Computed values

L10 PdFe, spin-restricted
functional: GGA-PBE
remark: doubtful: it includes the strain energy of another functional's geometry
ΔE relative to the FM-initialized calculation: 869.7 meV per Fe atom

GeBi2Te4 (R-3m, #166), (0001) biaxial strain, ε = +2%
functional: rev-vdW-DF2
atomic volume: 33 Å³ per atom
lab value: unstrained GeBi2Te4 (R-3m): volume 29.61 Å³/atom (diffraction)

Pt2Pd3Ge2Si3 (P3m1)
functional: DFT-LDA
remark: doubtful: it includes the strain energy of another functional's geometry
enthalpy of formation: -0.2 eV/atom

Ga2BP3 (P3m1, #156)
functional: WC
harmonic average of the effective mass of holes over crystal directions: 0.240 mₑ

NbWMo (P3m1, #156)
functional: revPBE
DOS within ~0.2 eV of EF: 0.498 states/eV per atom
average electron speed at the Fermi level: 7.653 10⁵ m/s

Ru3AuAlB7 (Pm, #6)
functional: PET-MAD-S 1.6 (machine-learned potential)
enthalpy of formation: 0.0 eV/atom

zinc blende GeC
functional: WC
theoretical smallest direct gap: 3.328 eV

LaRh2InBi (I4mm, #107)
functional: GGA-PBEsol
enthalpy of formation: -0.4 eV/atom

CaF2-type CoSi2, (001) biaxial strain, ε = -1.5%
functional: GFN1-xTB (tight binding)
min. optical phonon freq. at Γ (imag. as negative): 286.7 cm⁻¹

HfSnO4 (Cmmm, #65)
functional: GGA-PBE
min. optical phonon freq. at Γ (imag. as negative): 117.2 cm⁻¹
orientationally averaged electronic relative permittivity εr,∞: 4.526
zero-frequency electronic refractive index (directional average): 2.127

β-HgS (F-43m)
functional: GGA-PBEsol
polycrystalline longitudinal sound velocity: 3.266 km s⁻¹
polycrystalline shear wave velocity: 1.424 km s⁻¹
elastic-constant Debye temperature TD: 162.4 K
lab value: HgS (cinnabar, P3121): longitudinal speed of sound 2.4 km/s, transverse speed of sound 1.27 km/s; HgS (phase not stated): Debye temperature 152 K (calorimetric, extrapolated to 0 K)

Pt4GeSi3 (Pmc2_1, #26)
functional: r²SCAN
remark: doubtful: the average over energy may be far from the value at the Fermi level itself, and can even change the other way
DOS within ~0.4 eV of EF: 0.237 states/eV per atom

MgSr2TeO6 (P4/mmm)
functional: HSE03
theoretical smallest direct gap: 0.560 eV

Na5LiS6 (Amm2)
functional: PET-OMat-S (machine-learned potential)
atomic volume: 22 Å³ per atom

La4PdNiO8 (C2/m, #12), under 1.5 GPa pressure
functional: r2SCAN+rVV10
remark: not the ground state
DOS within ~0.4 eV of EF: 0.057 states/eV per atom
spin polarisation in the vicinity of the Fermi level: 15.66 %
largest atomic spin magnetic moment: 1.538 μB

V2MoO8, ultrathin sheet, uniaxially strained by +1% along a shortest lattice vector
functional: GGA-PBE
electron band mass: 0.92 mₑ